According to r2SCAN meta-GGA, LaYSn2O7 (Imma) has an E$_f$ of -2.83 eV atom⁻¹.

At the r2SCAN+U level, CuSc3O5 (C2/c) shows a density ρ of 4.36 g/cm³ and a formation energy with respect to competing phases of 99 meV per atom.

At the the Bethe-Salpeter equation (on r2SCAN's bands) level, HfTi$_3$O$_8$ (Cm) (gap: G0W0) shows an E$_b$^BSE (lowest singlet exciton) of 0.449 eV, an E(first bright exciton) − E(S$_1$) of 0.000 meV, a splitting between the lowest singlet and the first non-dark singlet of 0.000 meV, a total oscillator strength of the lowest bright exciton of 1.50 per nm³, an oscillator strength f of the lowest-energy bright exciton, maximized over light polarization of 4.5 per nm³ and an exciton singlet–triplet splitting of 32.6 meV.

At the Boltzmann equation in r2SCAN level, corundum-type Mg4Ta2O9 (P-3c1) shows a wave-like tunneling fraction of the lattice thermal conductivity at 300 K from the Boltzmann transport equation with r2SCAN of 6.71 %, a ratio of maximum to minimum directional lattice thermal conductivity at 300 K from the Boltzmann transport equation with the r2SCAN functional of 1.12, a minimum over directions of the lattice thermal conductivity κ$_l$ at 300 K from r2SCAN Boltzmann transport of 7.54 W/(m K), a r2SCAN BTE mode-averaged phonon linewidth normalized by frequency at 300 K of 1.62 % and a κ$_l$,avg at T = 300 K (r²SCAN) of 7.8 W/(m K).

At the phonons alone in r2SCAN, at 300 K level, Co$_5$Si$_9$P (R3m) (spin-orbit: if heavy) shows a phonon contribution to the electrical resistivity at 300 K of 11.86 uOhm cm and a r2SCAN electron mean free path at 300 K, including any spin-orbit correction of 10.6 nm.

At the DFT (PBEsol) level, K$_2$AgAu$_2$ (Immm) (wavelength: 633, thickness: 10) shows a b* of -1, a chroma C* of 7, an integrated solar absorptance A$_{sol}$ of an optically flat surface of 48 %, a light transmittance τ$_v$ of a layer of thickness 10 nm under daylight illumination of 52 %, an energy width of the hyperbolic regime of 1.51 eV and a variation of reflectance R with polarisation at 633 nm of 61 points.

According to r2SCAN+rVV10, Reuss's bound at 300 K, MoS$_2$ (P6$_3$/mmc) has a bulk modulus (Reuss bound) at 300 K calculated with r²SCAN of 37.1 GPa. Experimentally, it has a bulk modulus of 53.4 GPa (powder, energy-dispersive synchrotron XRD in a diamond anvil cell).

According to r2SCAN+rVV10, Tl$_2$GeS$_4$ (P2$_1$/c) has a calculated band gap of 2.02 eV.

According to HSE06 hybrid DFT, Hg$_3$CdS$_4$ (I$\bar{4}$2m) has a calculated smallest direct gap of 0.82 eV.

According to r2SCAN meta-GGA, Cr$_2$O$_3$F (Pmn2$_1$) (remark: the magnetic order is undecided) has a maximum local magnetic moment of 2.20 μB, a magnetization of 0.98 T and a magnetic energy difference ΔE = E$_{other}$ − E$_{FM}$ (lowest-energy other order) of 1 meV per magnetic atom.

According to HSE06 hybrid DFT, HfTiO$_4$ (Pbcn) has a calculated smallest direct gap of 4.02 eV and a calculated band gap in the presence of spin-orbit coupling of 4.01 eV. Measurements on HfTiO4 (orthorhombic, Pbcn) find an optical gap of 3.42 eV (film, as deposited, indirect allowed transition, XPS Hf:Ti 0.48:0.52, optical absorption).

At the r2SCAN meta-GGA level, CsKHfMoN$_4$ (P2$_1$3) (temperature: 300) shows a c-axis lattice thermal conductivity at 300 K from the Boltzmann transport equation with r2SCAN of 1.12 W/(m K).